tetragonal Nb2Ti in I4/mmm | PBEsol | volume 17.1 Å³ per atom
tetragonal Ni2PdPtFe2 in P4/mmm | EAM (force field) (remark: doubtful: it relaxed to a cell whose proportions differ from the given one's by over 8%; without LO-TO splitting) | highest zone-center phonon 280 cm⁻¹
tetragonal MnCsF4 in P4/n, neutral vacancy on the F sublattice (3-fold site), calculated in a cell of 24 atoms | PBEsol | net spin moment of the cell 17 μB | largest spin moment on one atom 3.856 μB
SrCaAu3Ag in C2 | r²SCAN (remark: doubtful: the cell and its end members may not have kept one structure) | energy of mixing from Sr2Au3Ag and Ca2Au3Ag in the Fmmm structure 5.382 meV/atom
cubic GaLiSi in F-43m, (110) slab, 10.3 Å slab | r²SCAN (remark: doubtful) | work function 4.16 eV
tetragonal GaFe6Ge in P4/mmm, Pb at the Ge position, sublattice concentration 1/4 | optB88-vdW | density of states within about 0.4 eV of the Fermi level 0.702 states/eV per atom | spin polarisation near the Fermi level -50.71 % | net spin moment of the cell 53.52 μB | largest spin moment on one atom 2.304 μB
monoclinic InBiNa2Se4 in P2/m | r²SCAN | formation energy -0.92 eV per atom
tetragonal Al3Pt12Nb in P4/mmm, In at the Al position (site 2 of 2), sublattice concentration 1/6 | r2SCAN+SOC (remark: doubtful: it includes the strain energy of another functional's geometry) | substitution energy 1.20 eV
tetragonal AlZn2Cu5 in I4/mmm, (100) slab, 9.3 Å slab | r²SCAN (remark: doubtful) | density of states within about 0.2 eV of the Fermi level 0.260 states/eV per atom
rhombohedral Al2Mo3W3 in R32, (10-10) slab, 4.0 Å slab | HISS (remark: doubtful: it includes the strain energy of another functional's geometry) | surface energy 3.09 J/m²
hexagonal Al3Pd2RhZr3 in P-62m | PBEsol | bulk modulus 149 GPa
tetragonal Zn4Rh2Y in P42/mnm, (100) slab, 14.7 Å slab | LDA | work function 4.08 eV
orthorhombic AlPtCa in Pbcm, neutral Pt on the Ca site, calculated in a cell of 24 atoms | HSE12 | density of states within about 0.4 eV of the Fermi level 0.327 states/eV per atom
orthorhombic PdCa3 in Pnma, (010) slab, 9.6 Å slab | HSE06 | computed band gap 0.00 eV
tetragonal Co8RuFeZr2 in P-4m2 | r²SCAN | volume 12.8 Å³ per atom
trigonal yttrium fluoride in P-3c1 | HSE06 | computed widest gap near the Fermi level 10.02 eV | computed gap between filled and empty levels 10.02 eV
Zr2PdGa in P4/mmm | HSE06 | bulk modulus 125 GPa
tetragonal Hf2Ge in I4/mcm, (101) slab, 10.2 Å slab | MS-B86bl | work function 3.38 eV
rhombohedral WNb3C4 in R-3m, (11-20) slab, 6.3 Å slab | HSE06 (remark: doubtful) | density of states within about 0.2 eV of the Fermi level 0.337 states/eV per atom
hexagonal Co3SnGe2 in P6/mmm | PBEsol | volume 14.2 Å³ per atom
orthorhombic NiCo2AgF8 in Cmmm, (010) slab, 10.2 Å slab | HSE06 (remark: not the ground state) | work function 7.00 eV
tetragonal Bi4SnSc5 in I4/m, (100) slab, 9.4 Å slab | r²SCAN | mean distance to the nearest neighbour 2.911 Å | distance between the film's outermost nuclei 8.900 Å | shortest distance between two atoms 2.833 Å
monoclinic AlCdCuTe3 in Cm, Hg at the Cu position, sublattice concentration 1/6 | PET-OMat-S (machine-learned potential) | substitution energy 0.51 eV
monoclinic ZnMnCr2F8 in C2/m, (100) slab, 6.8 Å slab | r2SCAN+rVV10 (remark: not the ground state; doubtful: it includes the strain energy of another functional's geometry) | surface energy 0.76 J/m²
trigonal MgH6Cu3O6Cl2 in P-3m1, neutral Li at an interstitial site, 36-atom host supercell, chemical potentials taken from the elemental phases | N12 (remark: doubtful: it includes the strain energy of another functional's geometry) | formation energy -1.96 eV
MnO2 in Fd-3m | HSE06 (remark: not the ground state) | largest spin moment on one atom 2.810 μB; vs experiment: MnO2 (P42/mnm): ordered moment 2.34 μB (for Mn)
tetragonal Al5Pd4Co in P4/mmm, (101) slab, 5.8 Å slab | HSE06 (remark: doubtful: it includes the strain energy of another functional's geometry) | surface energy 1.89 J/m²
rhombohedral La5NS4 in R-3m, (100) slab, 13.6 Å slab | SevenNet-0 (machine-learned potential) | surface energy 0.94 J/m²
tetragonal SnGaPdSc3 in I4/mmm | rev-vdW-DF2 | density of states within about 0.4 eV of the Fermi level 0.808 states/eV per atom
Sr2N2F in C2/c, (010) surface, 4.2 Å film | PBEsol | computed band gap 0.00 eV
orthorhombic VMgO3 in Cmcm, Co at the Mg position, sublattice concentration 1/6 | BEEF-vdW (remark: doubtful: the moment doesn't fit the electron count, so bands are partly filled on this k-mesh) | net spin moment of the cell 8.85 μB | largest spin moment on one atom 2.521 μB
rhombohedral GaGeSe in R-3m | r2SCAN+D3(BJ) | lattice constant a 3.864 Å | lattice constant c 33.49 Å